First-principles data

With r2SCAN+D3(BJ)-ATM, we obtain for Cd substituting for In (14-fold site) in Y5AgIn4 [P4/mmm] (1 in 16) an energy of substitution of 0.46 eV.

Calculations on fluorite NpO₂ with DFT-PBEsol yield a cell volume per atom of 12.6 Å^3/atom. In experiments on it, the volume is 13.37 Å³/atom (diffraction).

With hybrid DFT (HSE06), we obtain for a Mn₄CuS₈(001) slab [#216] (4.6-Å-thick slab) (remark: not the ground state) a calculated bandgap energy of 0.00 eV.

Calculations on a Mg₃Zr₂(0001) slab [#166] (12.9-Å-thick slab) with v2-sregTM yield an electron work function of 4.16 eV.

Calculations on indium incorporated on the iron sublattice in Fe₂Al₃Si [#227] (1 out of 8) with r2SCAN+rVV10 (remark: doubtful: the average over energy may be far from the value at the Fermi level itself, and can even change the other way) yield a density of states within about 0.4 eV of the Fermi energy of 0.481 states/eV per atom.

Calculations on a SrGeF(112̄0) slab [#166] (8.1-Å-thick slab) with hybrid DFT (HSE06) yield a calculated minimum direct band gap of 0.791 eV.

With DFT-PBEsol, we obtain for a Sc₄RuAg₃(110) slab [#123] (6.9-Å-thick slab) a calculated bandgap energy of 0.00 eV.

Calculations on AlGeTe₃ [#162] with rVV10 yield a modulus of rigidity (Hill average) of 14.43 GPa, a Young's modulus (Voigt–Reuss–Hill average) of 37.12 GPa, a C11 of 82.69 GPa, a C12 of 26.58 GPa and a C13 of 10.85 GPa.